{"formula": "hexagonal W6ZnSiSe6", "sg": "P-6", "case": "pressurized to 6 GPa", "xc": "GFN1-xTB (tight binding)", "volume [Å³ per atom]": 17.9}
{"formula": "beta-quartz silica", "case": "ε_[0001] = +1%, uniaxial", "xc": "PET-OMAD-S (machine-learned potential)", "volume [Å³ per atom]": 13.9, "experimental value": "unstrained SiO2 (P6222): volume = 13.23 Å³/atom (diffraction)"}
{"formula": "Sn3Ge3N8", "sg": "Pm", "xc": "PET-MAD-S 1.6 (machine-learned potential)", "volume [Å³ per atom]": 14.4}
{"formula": "hexagonal VNbSe4", "sg": "P-6m2", "case": "-0.8% isotropic strain within the (0001) plane", "xc": "PBE+D3(BJ)", "volume [Å³ per atom]": 20.0}
{"formula": "rhombohedral Sc2YInO6", "sg": "R3", "xc": "r2SCAN", "volume [Å³ per atom]": 12.6}
{"formula": "hexagonal LaPt3B", "sg": "P6/mmm", "case": "+1.6% isotropic strain within the (0001) plane", "xc": "PBEsol", "volume [Å³ per atom]": 16.4}
{"formula": "MgHgSe2", "sg": "P63mc", "xc": "PBE", "volume [Å³ per atom]": 28.8}
{"formula": "spinel Sn3N4", "sg": "Fd-3m", "case": "at 12 GPa", "xc": "r2SCAN", "volume [Å³ per atom]": 12.5}
{"formula": "monoclinic RuCo5", "sg": "C2/m", "case": "-2% isotropic strain within the (100) plane", "xc": "PBEsol", "volume [Å³ per atom]": 10.6}
{"formula": "rhombohedral Sc2In2AlN5", "sg": "R3m", "xc": "MACE-MPA-0 (machine-learned potential)", "volume [Å³ per atom]": 11.5}
{"formula": "cubic RuNiAgAl", "sg": "F-43m", "xc": "SevenNet-0 (machine-learned potential)", "volume [Å³ per atom]": 14.2}
{"formula": "Ge2Bi2Te5", "sg": "Cm", "xc": "PET-OMat-S (machine-learned potential)", "volume [Å³ per atom]": 34.2}